{"compound": "chalcopyrite AlAgS2", "method": "r2SCAN", "calculated smallest direct gap [eV]": 2.52, "measured": "band gap = 3.19 eV (the energy of the direct band-edge exciton, at 300 K, by thermoreflectance spectroscopy, on a single crystal)"}